Calculated properties

| Crystal | Symmetry | Case | Functional | Remark | Result | measured |
|---|---|---|---|---|---|---|
| GeSiO4 | Cmmm | under biaxial strain of -1.5% in the (001) plane | GW (G0W0 from PBE) | - | calculated energy band gap 5.19 eV | - |
| RuNi3Ge3Si | Pm | under biaxial strain of +2.4% in the (001) plane | SevenNet-0 (machine-learned potential) | doubtful: it relaxed to a cell whose proportions differ from the given one's by over 8% | elastic strain energy 5.656 meV/atom; mean in-plane stress σ∥ (positive = tensile) 2.701 GPa | - |
| In6Ga2Te7S | Amm2 | - | r2SCAN | - | longest In bond length in the first coordination shell 3.672 Å | - |
| Cd3Se2Te | Cmc21 | under biaxial strain of +2% in the (010) plane | SevenNet-l3i5+D3(BJ) (machine-learned potential) | - | elastic strain energy 5.092 meV/atom; mean in-plane stress σ∥ (positive = tensile) 1.319 GPa | - |
| PdNiGeSi | P4mm | under biaxial strain of -0.8% in the (100) plane | PBEsol | - | cell length c 4.890 Å; mass density 8.227 g/cc; ⟨dNN⟩ 2.356 Å; minimum first-shell distance around Ge 2.353 Å; longest Ge bond length in the first coordination shell 2.807 Å; lattice strain perpendicular to the (100) planes 1.427 % | - |
| Bi2Sb4Se3Te6 | - | 2D sheet, in-plane εxx = εyy = +4% | r2SCAN | - | calculated minimum direct energy gap 0.663 eV | - |
| TaNbO5 | Pmc21 | +1.5% uniaxial strain along [010], other dimensions held | AM05 | doubtful | direction-averaged hole mass mh (harmonic mean) 4.956 mₑ | - |
| Sc2AlN3 | P-3m1 | P3m1-ordered, unlike-pair fraction 17% | rev-vdW-DF2 | doubtful: it includes the strain energy of another functional's geometry | energy relative to the P-3m1 ordering with 33% unlike pairs 2.926 meV/atom | - |
| FeCo5 | P2/m | - | EAM (force field) | - | volume 11.2 Å³ per atom | - |
| Cd2BiPTe6 | P31m | - | PBE | - | lattice parameter a 7.189 Å; cell length c 7.078 Å; mass density 6.449 g/cc; ⟨dNN⟩ 2.838 Å | - |
| MgB2H8 | P42nm | under biaxial strain of +1% in the (100) plane | r2SCAN | - | average electron effective mass 0.61 mₑ | - |
| TiO2(B) | C2/m | +3.6% [001] uniaxial strain | AM05 | - | average electron effective mass 1.69 mₑ | unstrained TiO2 (anatase, I41/amd): electron mass = 1 m_e (smallest effective mass, slightly oxygen-deficient) |
| NaCl-type SrS | - | - | r2SCAN | - | volume 27.7 Å³ per atom | volume = 27.27 Å³/atom (diffraction) |
| WVS4 | - | 2D sheet | r2SCAN | - | work function φ 6.00 eV | - |
| Zr2SSe2Te | - | 2D sheet, in-plane εxx = εyy = +1% | PBEsol | doubtful | work function φ 5.14 eV | - |
| Zr6AlSiC4 | P-6m2 | - | PBE | - | volume 15.6 Å³ per atom | - |
| Ga5Al3N3As5 | P3m1 | - | LDA | - | D(E) averaged from about 0.4 eV below to about 0.4 eV above EF 0.072 states/eV per atom | - |
| WMoO6 | Pmm2 | - | r2SCAN | doubtful: it includes the strain energy of another functional's geometry | formation energy per atom -2.19 eV per atom | - |
| Zr4Cr3N7 | C2/m | -3% [100] uniaxial strain | PBEsol | - | lattice parameter a 9.390 Å; cell parameter along the b axis 4.460 Å; cell length c 7.028 Å; mass density 7.043 g/cc; ⟨dNN⟩ 2.090 Å; minimum first-shell distance around Zr 2.165 Å | - |
| TaNbN | P3m1 | +1% axial strain along [0001] at fixed cross-section | PBEsol | - | calculated energy band gap 0.00 eV | - |
| Sc4InN5 | R-3m | under biaxial strain of +1.6% in the (0001) plane | PBEsol | - | lattice strain perpendicular to the (0001) planes -0.790 % | - |
| NbWO4 | Cmmm | - | PET-OMAD-S (machine-learned potential) | - | volume 11.3 Å³ per atom | - |
| Au3Cu | Pm-3m | +2% uniaxial strain along [001] | PBEsol | - | D(E) averaged from about 0.2 eV below to about 0.2 eV above EF 0.311 states/eV per atom; avg. Fermi velocity vF 8.293 10⁵ m/s; elastic strain energy 1.024 meV/atom; uniaxial stress (+ tensile, − compressive) 1.338 GPa | - |
| CuAlO2 | P4mm | - | LDA | - | D(E) averaged from about 0.2 eV below to about 0.2 eV above EF 0.282 states/eV per atom; avg. Fermi velocity vF 1.694 10⁵ m/s | - |